Ca2Al2O5 (space group Ima2), at 4 GPa by HSE06 hybrid DFT → lattice parameter along the a axis 14.27 Å, lattice parameter b 5.369 Å, lattice parameter c 5.187 Å, mass per unit volume 3.578 g/cm3, nearest-neighbor distance averaged over all atoms 1.909 Å, smallest first-neighbour distance of oxygen 1.738 Å [measured: Ca2Al2O5 (Ima2): a = 14.469 Å (powder, Rietveld refinement, on the paper's own axes); Ca2Al2O5 (Ima2) at ambient pressure: density = 3.481 g/cm³ (X-ray density)]
alpha-PbO₂ (space group Pbcn, #60), at 2 GPa by r2SCAN meta-GGA → lattice parameter along the a axis 5.052 Å, lattice parameter b 5.901 Å, lattice parameter c 5.456 Å, mass per unit volume 9.768 g/cm3, nearest-neighbor distance averaged over all atoms 2.129 Å, smallest first-neighbour distance of oxygen 2.129 Å [measured: PbO2 (Pbcn): a = 4.948, b = 5.951, c = 5.497 Å (diffraction, on the paper's own axes); PbO2 (scrutinyite, Pbcn) at ambient pressure: density = 9.867 g/cm³ (X-ray density)]